Simulation summary

The (100) face of Ru₂GaP [No. 4] (14.3 Å thick film) was studied in LAK, where its work function equals 4.5 eV.
Within PBEsol, the (112̄0) face of ordered Sn₀.₅Ge₀.₅ [No. 156] (6.5 Å thick hydrogen-passivated film) is found to have an electron affinity (EA) of 3.8 eV.
A freestanding sheet of Hf₂ZrTiN₄Br₄ [No. 42] (layer count 1) was studied in HSEsol (remark: doubtful), where its E_vac − E_VBM equals 7.2 eV.
The (112̄0) face of PtSeTe [No. 164] (3.9 Å thick film) was studied in PET-OMAD-S (machine-learned potential) (remark: doubtful), where its surface formation energy equals 0.6 J/m^2.
Within PET-OMAD-S (machine-learned potential), the (112̄0) face of InGa₂Al₂As₅ [No. 160] (8.1 Å thick film) is found to have a surface formation energy of 0.6 J/m^2.
Within PBE, P substituting for Si (site 4 of 5) in 15R-silicon carbide (1/20 substitution) is found to have a substitution energy of 1.8 eV.
Within MACE-MPA-0+D3(BJ) (machine-learned potential), In5P4As [I-4m2] is found to have a V/N of 26 Å³/atom.
Within MACE-MPA-0 (machine-learned potential), a neutral missing Te atom in hafnium ditelluride (HfTe₂) [No. 164] (Hf-rich environment, 27 atoms per supercell) (remark: doubtful: it includes the strain energy of another functional's geometry) is found to have a formation energy E_f of 0.9 eV.
Ga₄NP₃ [No. 115] was studied in r2SCAN, where its a-axis length equals 3.704 Å and its unit-cell parameter c equals 10.33 Å.
Within r2SCAN, a freestanding sheet of ordered InTe₀.₅Se₀.₅ [No. 160] (layer count 1) is found to have a theoretical lowest direct bandgap of 1.546 eV.
Within PET-OMat-S (machine-learned potential), a neutral missing Ga atom in ScGa₂Al₃N₆ [No. 12] (36 atoms per supercell, pure elements as reference) is found to have a formation energy E_f of 4.3 eV.
Within PBE, PbSi₃C₂Ge₂ [No. 35] is found to have a V/N of 17 Å³/atom.
A (001) slab of lithium bromide (LiBr) (around 14 Å in thickness) was studied in r2SCAN, where its E_vac − E_VBM equals 6.9 eV.
Sb substituting for Se (next to 3 Pt) in Sn₂PtS₄Se₂ [No. 156] (dopant: Sb, 25%) was studied in PBE+D3(BJ), where its theoretical E_LUMO − E_HOMO equals 0.000 eV.
The (111) face of Fe₃Ge [No. 221] (6.3 Å thick film) was studied in LDA, where its work function equals 4.6 eV.
Within PBEsol, a neutral F interstitial in thiospinel ZnCo₂S₄ (cell size N_atoms = 28) is found to have a maximum host-atom displacement of 0.708 Å.
Within PBE+D3(BJ), Sn substituting for In (site 3 of 3) in In₅Ga₂P₇ [No. 8] (1/10 substitution) (remark: doubtful: it includes the strain energy of another functional's geometry) is found to have a substitution energy of 1.1 eV.
The (111) face of fluorite-type cobalt disilicide (9.2 Å thick film) was studied in PW91, where its work function equals 5.2 eV. Experiment gives CoSi2 (Fm-3m) a work function of 4.77 eV (photoemission in ultrahigh vacuum).
Within r2SCAN, B substituting for C (site 2 of 4) in ordered Ta₁.₅Nb₀.₅C [No. 10] (dopant: B, 12.5%) is found to have an a-axis length of 5.409 Å, a b-axis lattice constant of 3.125 Å, a unit-cell parameter c of 9.940 Å, an average of the 6 shortest interatomic distances from the doping site of 2.219 Å and a volumetric strain based on volume per atom of 0.704 %.
Within EAM (force field), the (100) face of Ta₂WMo₂ [No. 12] (6.5 Å thick film) is found to have a surface formation energy of 2.4 J/m^2.
Within PBE, TaVC [No. 156] is found to have a mean density of states in a window of roughly ±0.4 eV centred on E_F of 0.509 states/eV per atom.
TiSiC2 [P3m1] was studied in optB88-vdW, where its theoretical largest energy gap near the Fermi level equals 0.789 eV and its theoretical E_LUMO − E_HOMO equals 0.789 eV.
W3MoS8 [Cm] was studied in PBE+D3(BJ), where its V/N equals 17 Å³/atom.
F substituting for N (site 4 of 6) in HfZrTiN₃ [No. 156] (dopant: F, 16.7%) was studied in r2SCAN, where its mean density of states in a window of roughly ±0.4 eV centred on E_F equals 0.448 states/eV per atom.
Within SCAN, a freestanding sheet of cadmium chloride (CdCl₂) [No. 166] (layer count 1) (remark: doubtful: it includes the strain energy of another functional's geometry) is found to have an enthalpy of formation of -1.4 eV per atom.
The (111) face of germanium-I (13.3 Å thick hydrogen-passivated film) was studied in PBE, where its E_vac − E_VBM equals 4.5 eV.
Sb₆SSe₂Te₆ [No. 8] was studied in r²SCAN+D3(BJ), where its a-axis length equals 7.242 Å, its b-axis lattice constant equals 12.55 Å and its unit-cell parameter c equals 10.29 Å.
Within PBE, a neutral Al vacancy in CoAl [P4/mmm] (under -0.5% of biaxial strain in the (001) plane, 32-atom cell) (remark: doubtful: the average over energy may be far from the value at the Fermi level itself, and can even change the other way) is found to have a mean density of states in a window of roughly ±0.4 eV centred on E_F of 0.427 states/eV per atom.
The (010) face of Ga₂AlAs₃ [No. 44] (12.1 Å thick film) was studied in r2SCAN, where its electron affinity (EA) equals 4.2 eV.
The (110) face of VAl [No. 123] (3.8 Å thick film) was studied in PBE, where its mean density of states in a window of roughly ±0.2 eV centred on E_F equals 0.773 states/eV per atom.
Within HSE06@PBE, the (001) face of β-InGaO₃ (11.8 Å thick film) is found to have a theoretical band-gap energy of 2.2 eV. As measured, bulk InGaO3 (β-Ga2O3 type, C2/m) has a band gap of 3.3 eV (approximate).
R-niobium(V) oxide [No. 12] was studied in PBEsol, where its a-axis length equals 12.87 Å, its b-axis lattice constant equals 3.818 Å, its unit-cell parameter c equals 3.949 Å, its volumetric mass density equals 4.548 g/cm³, its average nearest-neighbour interatomic distance equals 1.861 Å and its conventional unit cell angle β equals 90.65 °. Experimentally, Nb2O5 (phase not stated) has a density of 4.55 g/cm³.